With r²SCAN, we obtain for the (110) surface of TiV5 in P-1 a surface energy per unit area of 2.28 J/m².
Calculations on the (0001) face of CaMg2As2 in P-3m1, trigonal with r²SCAN yield a surface energy per unit area of 0.71 J/m².
Calculations on YNiAl in P-62m, hexagonal with r²SCAN yield a G of 38 GPa and a tensile modulus of 100 GPa.
With PBEsol+DMFT at 600 K with a fixed double counting, we obtain for Co3In2Ge2 in Immm a magnetic-ion share of the DMFT DOS at the gap edge where that share is smaller (0 if gapless or if a wide band sets the gap) of 0.00 %.
With r²SCAN, we obtain for A15 V3Sb a crystal density of 7.73 g/cm³, an E_hull (compound itself excluded from the hull) of -70 meV per atom, a cohesive energy of 4.42 eV per atom and an electronic DOS g(EF) of 0.42 per eV per atom.
With r²SCAN, we obtain for Tl2HgSnS4 in I-42m, tetragonal a bulk modulus of 28 GPa.
With the RPA on formation and cohesion (on r2SCAN's orbitals), we obtain for LaPt2 in Cmmm, orthorhombic a random-phase-approximation (RPA) formation energy of -0.93 eV per atom.
With r2SCAN+U+rVV10, we obtain for Cu5O2(AsO4)2 in P-1 a computed minimum vertical gap between the valence and conduction bands of 1.76 eV.
With the relaxation of a second structure type (r2SCAN+rVV10), we obtain for wurtzite CdTe a DFT band gap in the rock-salt structure of 0.00 eV.
Calculations on Sr2CeNb2N6 in I4/mmm with mBJ yield a computed offset of the smallest direct gap above Eg from the modified Becke–Johnson (mBJ) potential of 0.18 eV.
Calculations on the (111) face of Fe6GeB2 in C2/m, monoclinic with r²SCAN yield a vacuum work function of 4.50 eV.
With HSE06, we obtain for half-Heusler TiPdSn in F-43m a computed minimum vertical gap between the valence and conduction bands of 1.64 eV and a bandgap calculated with spin–orbit coupling (SOC) of 0.71 eV.
Calculations on Mg4SiS6 in Cc, monoclinic with r²SCAN yield a G of 21 GPa and a tensile modulus of 54 GPa.
With r2SCAN+rVV10, harmonic, we obtain for NaBaBO3 in C2/m, monoclinic a min. optical phonon freq. at Γ (DFT-r2SCAN, neg. if imag.) of 83 1/cm, a largest vibrational wavenumber at the Brillouin-zone centre (r2SCAN, LO shift omitted) of 1233 1/cm, a DFT (r2SCAN) frequency of the lowest-lying period-doubling lattice mode (imaginary taken as negative) of 37 1/cm, a most negative vibrational frequency with the r2SCAN meta-GGA (0 if all frequencies are real) of 0 1/cm, a r²SCAN maximum phonon frequency ω_max of 1316 1/cm and a ⟨ωph⟩ (r2SCAN) of 419 1/cm.
With r²SCAN, we obtain for Gd2Ni2Al in Immm a crystal density of 8.05 g/cm³, an E_hull (compound itself excluded from the hull) of -7 meV per atom, a cohesive energy of 4.65 eV per atom and an electronic DOS g(EF) of 0.71 per eV per atom.
Calculations on Co3Al2Sn2 in Immm, orthorhombic with PBEsol+DMFT at 600 K with a fixed double counting, paramagnetic yield a DMFT bandgap Eg in the PM phase of 0.0 eV, a m*/m_DFT from DMFT of 1.56, a DMFT Sommerfeld coefficient Cel/T per formula unit of 19.9 mJ/(mol K²), a maximum instantaneous local moment along a single axis (DMFT) of 1.35 μB and a largest persistent on-site moment along one axis in the paramagnetic DMFT solution of 0.28 μB.
Calculations on AgCd2GaSe4 in I-42m, tetragonal with derived from AFQMC on cohesion (with the RPA's size correction) yield a correlation contribution to E_coh of 1.26 eV per atom.
Calculations on La2RuN3 in Immm, orthorhombic (u: 4.9, j: 0.48, double counting: following, bands: pbesol, kelvin: 600) with PBEsol+DMFT at 600 K with U = 4.9 eV and J = 0.48 eV yield a magnetic-ion share of the DMFT DOS at the gap edge where that share is smaller (0 if gapless or if a wide band sets the gap) of 0.00 %.
With r²SCAN, we obtain for Ti3Si2 in P4/mbm, tetragonal a magnetization M of 0.00 μB per atom.
With r2SCAN+U, we obtain for V5O9 in P1, triclinic a magnetization M of 0.50 μB per atom.
Calculations on PrMn2Si2 in I4/mmm with r²SCAN yield a ΔHf of -0.61 eV per atom.
Calculations on Sm3Co2Ge4 in C2/m with r²SCAN yield a G of 56 GPa and a tensile modulus of 139 GPa.
Calculations on BeZnSi2P4 in I-4, tetragonal with r2SCAN+rVV10 yield a bulk modulus of 99 GPa.
With r²SCAN, we obtain for KNa2FeO3 in Pnma, orthorhombic a bulk modulus of 60 GPa.
With rev-vdW-DF2, we obtain for mitrofanovite Pt3Te4 a ΔHf of -0.36 eV per atom.
Calculations on Zr3Co8Cu in R-3m, rhombohedral with r²SCAN yield a cell volume per atom of 13.4 A^3/atom.
Calculations on Ho3ScO6 in R-3 with HSE06 (remark: 4f levels left out) yield a computed electronic band gap of 6.14 eV.
Calculations on YBO3 in Cmcm, orthorhombic with the RPA on the volume (on r2SCAN's orbitals) yield a volume in the random-phase approximation of 10.86 A^3/atom. As measured, it has a volume of 10.89 Å³/atom (diffraction).
With r²SCAN, we obtain for MgNi2Si2 in I4/mmm a crystal density of 4.75 g/cm³, an E_hull (compound itself excluded from the hull) of 52 meV per atom, a cohesive energy of 4.47 eV per atom and an electronic DOS g(EF) of 0.47 per eV per atom.
Calculations on HfIrSn in P-62m, hexagonal with r²SCAN yield a ΔHf of -0.76 eV per atom.
With r²SCAN, we obtain for MgZrO3 in R3c, rhombohedral a G of 89 GPa and a tensile modulus of 226 GPa.
Calculations on RhGe in Pnma with GGA-PBEsol yield a G of 63 GPa and a tensile modulus of 170 GPa.